First-principles data

NbP (niobium phosphide) (space group I41md) by PBEsol => bulk elastic modulus 204 GPa; vs measured: bulk modulus = 207 GPa (synchrotron XRD in a diamond anvil cell)